- C [Fd-3m], -1.6% biaxial strain in the (001) plane: RPBE volume 5.6 Å^3/atom [experiment: unstrained C (Fd-3m): volume 5.67 Å³/atom (diffraction)]
- fcc rhenium: PET-OMAD-S (machine-learned potential) volume 14.6 Å^3/atom [experiment: Re (P63/mmc): volume 14.71 Å³/atom (diffraction)]
- MgZnSe$_2$ [P3m1], biaxial ε$_∥$ = -1%, (0001) plane: PBEsol volume 24.0 Å^3/atom
- wurtzite gallium nitride, external pressure of 4 GPa: PET-MAD-S 1.6 (machine-learned potential) volume 11.1 Å^3/atom [experiment: GaN (P63mc) at ambient pressure: volume 11.52 Å³/atom (diffraction)]
- Sc$_2$BiSb [P4/mmm]: PET-OMAD-S (machine-learned potential) volume 25.3 Å^3/atom
- Mo [Im-3m]: PBE volume 15.8 Å^3/atom [experiment: volume 15.57 Å³/atom (diffraction)]
- CuAu-type InGaP$_2$, biaxial ε$_∥$ = +1%, (001) plane: GFN1-xTB (tight binding) volume 24.3 Å^3/atom
- Ge2SiC [P-4m2]: PBEsol volume 16.3 Å^3/atom
- wurtzite zinc oxide [P6$_3$mc], biaxial ε$_∥$ = -0.75%, (0001) plane: rigid-ion Morse (force field) volume 11.6 Å^3/atom [experiment: unstrained ZnO (P63mc): volume 11.90 Å³/atom (293 K, diffraction)]
- rock-salt sodium bromide, external pressure of 4 GPa: PBEsol volume 22.7 Å^3/atom [experiment: NaBr (Fm-3m) at ambient pressure: volume 26.65 Å³/atom (305 K, diffraction)]
- PtS (platinum(II) sulfide) [P4$_2$/mmc], biaxial ε$_∥$ = -1.5%, (001) plane: r2SCAN+rVV10 volume 18.2 Å^3/atom [experiment: unstrained PtS (P42/mmc): volume 18.36 Å³/atom (diffraction)]
- CsLiF$_2$ [P4/mmm]: PBE volume 22.0 Å^3/atom [experiment: CsLiF2 (C2/c): volume 17.88 Å³/atom (diffraction)]